Formula, Symmetry, Method, Volume [Å³/atom], observed
Ni5Mo7O26, P2, r2SCANh, 11.8, -
hexagonal HgIn2Ni3, "P6/mmm, No. 191", r²SCAN, 17.1, -
monoclinic GeSi7Zr8, "C2, No. 5", r²SCAN, 17.8, -
rhombohedral Be7CuS16TlZn7, "R3m, No. 160", r²SCAN, 17.6, -
tetragonal Al6As16Be5Si5, "P-4, No. 81", HSE, 20.4, -
NiB144O23, P3m1, r²SCAN, 7.3, -
CuGaCOCl4, P-1, r2SCAN+rVV10, 22.7, "volume = 24.42 Å³/atom (288 K, diffraction)"
hexagonal GaN6Re3, "P6322, No. 182", r²SCAN, 10.8, -
Ag3Hg(AsO4)Te, P212121, r²SCAN, 17.6, -
LuNb3O6, P6322, r²SCAN, 12.5, -
pyrochlore Hf2O7Y2, -, HSE, 13.0, -
orthorhombic CoHoSn, "Pnma, No. 62", r²SCAN, 20.6, -
orthorhombic N14Re7Zr2, "Amm2, No. 38", r²SCAN, 11.6, -
monoclinic O6P4, "P21/m, No. 11", r2SCAN+rVV10, 14.8, volume = 16.60 Å³/atom (diffraction)
Bi4Cu4S9, Pnma, r²SCAN, 21.4, volume = 21.58 Å³/atom (diffraction)
Mn2Co2NiRhSn2, P-4m2, r²SCAN, 14.0, -